{"formula": "F2OPb2", "sg": "C2/c, #15", "xc": "r²SCAN+rVV10", "volume per atom [Å³/atom]": 18.0, "measured": "F2OPb2 (P42/nmc): volume 19.02 Å³/atom (diffraction)"}
{"formula": "AsCsGa2S2", "sg": "P-4m2, #115", "xc": "r²SCAN", "volume per atom [Å³/atom]": 25.3}
{"formula": "AsCs8F21Hf4", "sg": "C2/m, #12", "xc": "r²SCAN", "volume per atom [Å³/atom]": 21.6}
{"formula": "NbReB2", "sg": "Amm2", "xc": "r²SCAN", "volume per atom [Å³/atom]": 10.6}
{"formula": "Mn2Si2Tb", "sg": "I4/mmm, #139", "xc": "GGA-PBEsol", "volume per atom [Å³/atom]": 15.2}
{"formula": "Si2IBr", "sg": "P3m1", "xc": "r²SCAN+D4", "volume per atom [Å³/atom]": 29.2}
{"formula": "Pd3Tl2Se2", "sg": "R-3m", "xc": "r²SCAN", "volume per atom [Å³/atom]": 21.3}
{"formula": "MgPt7", "sg": "Fm-3m", "xc": "r²SCAN", "volume per atom [Å³/atom]": 15.2}
{"formula": "F4S2SrY2", "sg": "I4mm, #107", "xc": "optB86b-vdW", "volume per atom [Å³/atom]": 16.6}
{"formula": "Os3RhSi4", "sg": "Im-3m, #229", "xc": "r²SCAN", "volume per atom [Å³/atom]": 12.7}
{"formula": "Li2NH", "sg": "P21/m", "xc": "r²SCAN", "volume per atom [Å³/atom]": 8.0}
{"formula": "KBa2NH2", "sg": "P-3m1", "xc": "r²SCAN+rVV10", "volume per atom [Å³/atom]": 23.1}